DFT results

compound	symmetry	system	expt.	functional	result
NaNiSe2	No. 15	(001) biaxial strain, ε = -2%	-	PBEsol	cell parameter a 6.735 Å; unit-cell edge length b 9.669 Å; c-axis lattice parameter 5.375 Å; calculated density 4.907 g/cm³; mean NN distance 2.462 Å; minimum distance from Ni to its nearest neighbors 2.275 Å
Mg6ZnO7	No. 166	(0001) biaxial strain, ε = +2.4%	-	PBE	cell parameter a 3.086 Å; c-axis lattice parameter 51.13 Å; calculated density 3.818 g/cm³; mean NN distance 2.153 Å; minimum distance from Mg to its nearest neighbors 2.138 Å; maximum first-shell bond length around magnesium 2.157 Å
sinoite (Si2N2O)	-	pressurized to 10 GPa	Si2N2O (Cmc21): a = 8.891, b = 5.478, c = 4.83 Å (diffraction, on the paper's own axes); Si2N2O (orthorhombic, Cmc21) at ambient pressure: density 2.81 g/cm³ (theoretical density)	PBE	cell parameter a 8.751 Å; unit-cell edge length b 5.336 Å; c-axis lattice parameter 4.773 Å; calculated density 2.985 g/cm³; mean NN distance 1.662 Å; minimum distance from N to its nearest neighbors 1.712 Å
In2GaAlSb4	No. 42	(001) biaxial strain, ε = -1.5%	-	PBE	cell parameter a 8.966 Å; unit-cell edge length b 17.93 Å; c-axis lattice parameter 13.02 Å; calculated density 5.162 g/cm³; mean NN distance 2.728 Å; minimum distance from Al to its nearest neighbors 2.688 Å